Computed values

gallium niobate (F-43m) was studied in SevenNet-0 (machine-learned potential), where its lowest zone-centre optic mode frequency (negative when imaginary) equals 44.67 1/cm.

BaAgSbSe3 (P21/m) was studied in PBEsol, where its G_Hill equals 20.87 GPa, its Young's modulus (Voigt–Reuss–Hill average) equals 53.27 GPa, its Hill-averaged Poisson ratio equals 0.276, its longitudinal sound velocity vl (polycrystalline) equals 3.310 km s⁻¹ and its aggregate shear-wave velocity VS equals 1.841 km s⁻¹.

scheelite-type yttrium orthovanadate (+2% axial strain along [001] at fixed cross-section) was studied in LDA, where its calculated smallest direct gap equals 2.733 eV. Experiment gives YVO4 (I41/amd) an optical gap of 3.78 eV (at an unstated temperature, by optical absorption, on a single crystal).

PtNi2Pb (I-4m2) (with the lattice vectors of PtNi2Ga) was studied in r²SCAN, where its lowest zone-centre optic mode frequency (negative when imaginary) equals 182.8 1/cm.

Mg2PbSiP4 (I-4) was studied in PBEsol, where its lowest zone-centre optic mode frequency (negative when imaginary) equals 79.92 1/cm.

Within B3PW91, MgBe2ZnS4 (P-42m) is found to have a calculated Eg of 4.7 eV.

SrAl2C2 (P-3m1) was studied in PBEsol (remark: doubtful), where its εs equals 23.

Pt3Se4Te2 (P-3m1) was studied in LDA (remark: doubtful: it relaxed to a cell whose proportions differ from the given one's by over 8%), where its density of states within about 0.2 eV of the Fermi energy equals 0.374 states/eV per atom.

Sr2Au3Ge (R-3m) was studied in PBEsol (remark: without LO-TO splitting), where its highest Γ-point phonon frequency equals 158 1/cm.

Ta2Ge3 (I4/mmm) was studied in r2SCAN+SOC, where its formation energy equals 0.0 eV per atom.

cotunnite-type lead bromide was studied in LDA, where its calculated smallest direct gap equals 3.056 eV. Experiment gives PbBr2 (Pnma) an optical gap of 3.93 eV (8 K, two-photon excitation spectroscopy).

RbO2Cl (Cmcm) (+1% equibiaxial strain in (001), other strain components zero) was studied in PBEsol, where its ε∞ (isotropic average) equals 2.554 and its long-wavelength refractive index n∞ averaged over polarisation directions equals 1.598.

NbMoPd (P4/nmm) was studied in PBEsol, where its density of states within about 0.2 eV of the Fermi energy equals 0.683 states/eV per atom.

Ca4Se2BrCl3 (Cm) was studied in r²SCAN, where its density equals 2.933 g/cc, its ⟨dNN⟩ equals 2.808 Å, its lattice constant a equals 20.23 Å, its b equals 4.178 Å, its unit-cell edge length c equals 7.236 Å and its angle β between the conventional lattice vectors a and c equals 110.9 deg.

LaAlSe2 (P21) was studied in rMS-RPBEl, where its formation energy equals -1.3 eV per atom.

Within PBEsol, TaNbWMo (I4/mmm) (-0.5% equibiaxial strain in (001)) is found to have a lowest zone-centre optic mode frequency (negative when imaginary) of 122.9 1/cm.

Within r2SCANh, LiCuS (P63/mmc) is found to have a calculated Eg of 2.1 eV. In experiments on LiCuS (phase not stated), the optical gap is 2.5 eV (assuming forbidden direct transition, sputtered film, optical transmission and reflection).

BAl4As5 (I-4) was studied in PBEsol, where its average volume per atom equals 21 Å3/atom.

Within TASK, K6B2SbAsP2 (P1) is found to have an electron effective mass m* of 1.05 m₀.

Te2Se (P63mc) (+3% uniaxial strain along [1-100]) was studied in HSE06+D3, where its lowest zone-centre optic mode frequency (negative when imaginary) equals 14.13 1/cm.

Within LDA, Ti2PtNiGe2 (R3m) is found to have an average volume per atom of 16 Å3/atom.

ScZn2NiB (P4/mmm) was studied in PBEsol, where its density of states within about 0.2 eV of the Fermi energy equals 0.396 states/eV per atom, its G_Hill equals 33.11 GPa, its Young's modulus (Voigt–Reuss–Hill average) equals 91.49 GPa, its C11 equals 257.3 GPa, its C12 equals 44.98 GPa and its C13 equals 73.75 GPa.

InGaAlN3 (P3m1) was studied in PET-MAD-S 1.6+D3(BJ) (machine-learned potential), where its formation energy equals -0.8 eV per atom.

Within PBEsol, BeZn3Se4 (Pm) (+2.4% equibiaxial strain in (010)) (remark: without LO-TO splitting) is found to have a highest Γ-point phonon frequency of 453 1/cm.

CdInBiTe (R3m) (on the lattice of CdInSbTe) was studied in LDA, where its calculated Eg equals 0.0 eV.

ZrNi2Ag3 (P6/mmm) was studied in HSE03, where its calculated Eg equals 0.0 eV.

Within PBEsol, AgTaPt2 (Pmm2) is found to have a ρ(300 K) of 16 μΩ-cm.

Within r²SCAN, Zn2STe (P-4m2) (+1.6% uniaxial strain along [001], other dimensions held) is found to have a calculated smallest direct gap of 1.372 eV.

LiVCoAl (F-43m) (+1.2% equibiaxial strain in (001)) was studied in HSE06, where its calculated Eg equals 0.9 eV.

Within HSE06, TiVGe (I4/mmm) (+1% uniaxial deformation along [100]) is found to have a density of states within about 0.2 eV of the Fermi energy of 0.407 states/eV per atom, a strain energy of -0.084 meV/atom and a σ_uniaxial (tensile > 0) of -0.040 GPa.

ordered InAs0.6Sb0.4 (I-4m2) was studied in PET-OMAD-S+D3(BJ) (machine-learned potential), where its formation energy equals -0.1 eV per atom.

Within PBEsol, Cs2RbSbF6 (R3) (remark: doubtful: two programs disagree under PBEsol) is found to have a harmonic mean of the directional hole effective masses of 4.675 m₀.